Computed values

According to TASK, Pb2S2SnTe in P-3m1, #164 (remark: doubtful) has a mean electron mass of 0.17 electron masses. At the HSE06 level, Ga2Al2N3P in P3m1 shows an elastic constant C33 of 314.5 GPa, an elastic constant C44 of 77.81 GPa, a Poisson's ratio (Hill average) of 0.261, a Vickers hardness (empirical estimate) of 13.50 GPa, a longitudinal speed of sound in a polycrystal of 7.987 km/s and a transverse speed of sound in a polycrystal of 4.541 km/s. At the PBEsol level, Ga2InP3 in C222, #21 (remark: without LO-TO splitting) shows a top optical phonon of 368 cm⁻¹. According to LDA, RbCO3 in R-3c (-3.6% biaxial strain in the (11-20) plane) (remark: doubtful: the average over energy may be far from the value at the Fermi level itself, and can even change the other way) has a density of states within about 0.2 eV of the Fermi level of 1.095 states/eV per atom. According to r²SCAN, AgCdKSe2 in P2/c, #13 has a mean distance from Se to its 3 nearest neighbours of 2.635 Å. According to OFR2, Cu2Rb2SeTe in P-6m2, #187 has an energy of formation of -0.64 eV per atom. According to rev-vdW-DF2, NiPt in R-3m, #166 (+2.25% biaxial strain parallel to (10-10)) has a net moment of 0.48 μB per atom. Experimentally, unstrained NiPt (disordered, Fm-3m) has a saturation moment per atom of 0.25 μB (disordered, vibrating sample magnetometer). At the PBEsol level, Ba2O6SSr in Fm-3m, #225 (at a pressure of 1.5 GPa) shows a volume of 13.3 Å³ per atom. At the r²SCAN level, magnesium sulfate in Pmn2_1, #31 shows a volume of 10.6 Å³ per atom. In experiments on MgSO4 (Pnma), the volume is 11.30 Å³/atom (4 K, diffraction). According to r²SCAN, BPbTi3 in Pm-3m, #221 has a density of states within about 0.2 eV of the Fermi level of 0.708 states/eV per atom. According to HSE06, Al3B2As5 in Imm2 (+1.5% biaxial strain in the (100) plane) has a lowest optical phonon at the zone centre (negative if imaginary) of 83.00 cm⁻¹. At the r²SCAN level, ordered Ga0.5Al0.5N in R-3m, #166 (+0.8% [11-20] uniaxial strain) (remark: without LO-TO splitting) shows a top optical phonon of 712 cm⁻¹. According to PET-OMat-S (machine-learned potential), InSe2SnZn3 in R-3m, #166 (remark: without LO-TO splitting) has a top optical phonon of 184 cm⁻¹. According to SevenNet-0 (machine-learned potential), Cl6CuLiSr in P312, #149 has an elastic constant C44 of 13.90 GPa, a highest zone-centre vibration of the computed cell of 271.3 cm⁻¹, a Poisson's ratio (Hill average) of 0.356, a longitudinal speed of sound in a polycrystal of 3.913 km/s, a transverse speed of sound in a polycrystal of 1.847 km/s and an elastic Debye temperature of 212.6 K. According to SCAN+rVV10, RbS4TlY2 in P-6m2, #187 has an energy of formation of -1.99 eV per atom. According to PET-OMat-S (machine-learned potential), Cd4Cu in I4/mmm, #139 has an energy of formation of 0.04 eV per atom. According to PBEsol, Au4LiY in R3m, #160 has a resistivity times mean free path, ρλ (in the basal plane) of 19.86 10⁻¹⁶ Ω m², a resistivity times mean free path, ρλ (along c) of 54.74 10⁻¹⁶ Ω m², a Poisson's ratio (Hill average) of 0.364, a longitudinal speed of sound in a polycrystal of 3.449 km/s, a transverse speed of sound in a polycrystal of 1.593 km/s and an elastic Debye temperature of 204.9 K. According to HSE06, Zr2CS MAX phase in P63/mmc (+3% biaxial strain in the (10-10) plane) has a theoretical band gap of 0.00 eV. When unstrained Zr2CS (211 MAX phase, hexagonal, P63/mmc) is measured, the band gap is 0 eV (metallic, no gap). According to MACE-MPA-0 (machine-learned potential), FeCu4S4 in I-42m (+1% uniaxial strain along [001]) has a lowest optical phonon at the zone centre (negative if imaginary) of 84.27 cm⁻¹. At the r2SCAN+D4 level, silver phosphate in P-3m1, #164 (+1% [11-20] uniaxial strain) shows a volume of 13.6 Å³ per atom. Experiment gives unstrained Ag3PO4 (P-43n) a volume of 13.68 Å³/atom (diffraction). According to HSE06, In3NiSe6V2 in P-62m, #189 has a volume of 22.8 Å³ per atom. According to r²SCAN, alpha-tin monosulfide (+2% biaxial strain parallel to (100)) has an energy relative to the unstrained cell of 4.305 meV/atom and a mean in-plane stress, positive in tension of 1.289 GPa. According to LDA, AgCd2GaSe4 in I-42m, #121 has an energy of formation of -0.44 eV per atom. According to PET-OMat-S (machine-learned potential), B2PSb in R3m has a volume of 15.0 Å³ per atom. According to r²SCAN, Ga2Ge3La4Si3 in C2, #5 has a mean distance from Si to its 3 nearest neighbours of 2.432 Å and a mean distance from Ge to its 3 nearest neighbours of 2.471 Å. At the Stillinger-Weber (force field) level, CdHg3Se6Zn2 in P3m1, #156 shows an elastic constant C44 of 18.68 GPa, a Poisson's ratio (Hill average) of 0.322, a longitudinal speed of sound in a polycrystal of 3.541 km/s, a transverse speed of sound in a polycrystal of 1.816 km/s and an elastic Debye temperature of 204.1 K. At the r²SCAN level, yttrium orthoaluminate in Pnma, #62 (+1.2% [100] uniaxial strain) shows an energy relative to the unstrained cell of 1.109 meV/atom and a uniaxial stress, positive in tension of 2.901 GPa. At the PBEsol+D3 level, Al3AsInP2Sb in P1, #1 (remark: doubtful: it includes the strain energy of another functional's geometry) shows an energy of formation of -0.33 eV per atom. According to HSE06, BeHg2S5SeZn3 in Cm, #8 (remark: without LO-TO splitting) has a top optical phonon of 504 cm⁻¹. At the DD-PBE0 level, Mo3WS4Se4 in P1 shows a theoretical band gap of 1.26 eV. At the rMS-RPBEl level, Ag4Ga2La in I4/mmm, #139 shows a theoretical band gap of 0.00 eV. At the HSE06 level, PbSr2Te4Zn in P2/m, #10 shows a theoretical band gap of 1.11 eV.